{"compound": "PbSn2Ni3", "space_group": "R32", "method": "r²SCAN", "remark": "without LO-TO splitting", "highest phonon wavenumber at q = 0 (without LO–TO splitting) [cm-1]": 249}
{"compound": "RuBa2H6", "space_group": "Fm-3m", "method": "PET-OMat-S (machine-learned potential)", "formation energy per atom [eV per atom]": -0.6}
{"compound": "VO (vanadium(II) oxide)", "space_group": "P4/nmm", "system": "+2.25% shear deformation between [100] and [001]", "method": "r²SCAN", "remark": "without LO-TO splitting", "highest phonon wavenumber at q = 0 (without LO–TO splitting) [cm-1]": 501}
{"compound": "Al2W2Ti", "space_group": "P4/mbm", "method": "MACE-MPA-0 (machine-learned potential)", "V/N [Å³ per atom]": 15}
{"compound": "FeGa3 (iron trigallide)", "space_group": "P42/mnm", "method": "r²SCAN", "lowest q = 0 optical phonon frequency ν_opt (minus sign if imaginary) [cm-1]": 67.27}
{"compound": "Al3BP3Sb", "space_group": "Amm2", "method": "HSE06", "incompressibility [GPa]": 91}
{"compound": "Sn4PbMgSe6", "space_group": "P2/m", "method": "SCAN+rVV10", "V/N [Å³ per atom]": 26}
{"compound": "IrCuK2H6", "space_group": "P-3m1", "method": "PBEsol", "remark": "without LO-TO splitting", "highest phonon wavenumber at q = 0 (without LO–TO splitting) [cm-1]": 1951}
{"compound": "ZnMgO2", "space_group": "Cmmm", "system": "biaxial ε_∥ = +1%, (001) plane", "method": "r²SCAN", "lattice parameter a [angstrom]": 7.844, "lattice parameter b [angstrom]": 7.858, "lattice parameter c [angstrom]": 3.237, "crystal density [g/cc]": 4.050, "nearest-neighbor distance averaged over all atoms [angstrom]": 1.950, "min. O–1NN distance [angstrom]": 1.940}
{"compound": "W4Zn3CdO16", "space_group": "P2", "system": "biaxial ε_∥ = +1%, (100) plane", "method": "HSE06", "calculated lowest direct band-gap energy E_dir [eV]": 4.489}
{"compound": "CdP2", "space_group": "P-3m1", "method": "r2SCAN+rVV10", "calculated E_g [eV]": 0.0, "experiment": "CdP2 (P43212): band gap = 2.02 eV (single crystal, 293 K)"}
{"compound": "PtBe5", "space_group": "F-43m", "method": "LDA", "remark": "doubtful: the gap is so narrow that the bands may be crossed or inverted", "calculated lowest direct band-gap energy E_dir [eV]": 0.762}
{"compound": "AlGaCuHf", "space_group": "Pmmm", "method": "PBEsol", "density of states within about 0.2 eV of the Fermi energy [states/eV per atom]": 0.329, "average band velocity magnitude at E_F [10⁵ m/s]": 6.464, "VRH shear modulus G [GPa]": 76.57, "Hill-averaged Young's modulus [GPa]": 191.6, "Poisson's ratio (Hill)": 0.251, "aggregate compressional wave velocity V_P [km s⁻¹]": 5.038}
{"compound": "Co8W", "space_group": "I4/mmm", "method": "PET-OMat-S (machine-learned potential)", "V/N [Å³ per atom]": 11}
{"compound": "Nb2W2GeSi7", "space_group": "P4mm", "method": "PBEsol", "density of states within about 0.4 eV of the Fermi energy [states/eV per atom]": 0.251, "VRH shear modulus G [GPa]": 164.3, "Hill-averaged Young's modulus [GPa]": 387.6, "second-order elastic constant C11 [GPa]": 331.0, "second-order elastic constant C12 [GPa]": 146.2, "second-order elastic constant C13 [GPa]": 102.1}
{"compound": "CdK2Cl2Br2", "space_group": "I4/mmm", "method": "PBEsol", "V/N [Å³ per atom]": 31}
{"compound": "W2V", "space_group": "I4/mmm", "system": "+4.5% shear deformation between [001] and [110]", "method": "PBEsol", "remark": "without LO-TO splitting", "highest phonon wavenumber at q = 0 (without LO–TO splitting) [cm-1]": 312}
{"compound": "beta-GaS", "space_group": "P63/mmc", "system": "+2.25% uniaxial strain along [0001], other dimensions held", "method": "rev-vdW-DF2", "strain energy per atom [meV per atom]": 0.721, "uniaxial stress σ (positive in tension) [GPa]": 0.670}
{"compound": "CuV2O6", "space_group": "P-1", "method": "SCAN+rVV10", "calculated E_g [eV]": 1.7}
{"compound": "CaAl2B2O7", "space_group": "R32", "system": "at 2 GPa", "method": "HSE06", "calculated E_g [eV]": 6.6}
{"compound": "AlIn2Sb3", "space_group": "I-4m2", "method": "PET-OMAD-S (machine-learned potential)", "incompressibility [GPa]": 46}
{"compound": "AuRbH2", "space_group": "R-3m", "method": "PBEsol", "second-order elastic constant C13 [GPa]": 8.50, "second-order elastic constant C33 [GPa]": 13.72, "second-order elastic constant C44 [GPa]": 2.48, "Poisson's ratio (Hill)": 0.380, "aggregate compressional wave velocity V_P [km s⁻¹]": 1.714, "polycrystalline shear wave velocity [km s⁻¹]": 0.755}
{"compound": "Y2O3 (yttrium sesquioxide)", "space_group": "Pbcn", "system": "under 10 GPa", "method": "r²SCAN", "V/N [Å³ per atom]": 13, "experiment": "Y2O3 (Ia-3) at ambient pressure: volume = 14.87 Å³/atom (diffraction)"}
{"compound": "CaBaGe4O10", "space_group": "P1", "method": "TM", "calculated E_g [eV]": 2.6}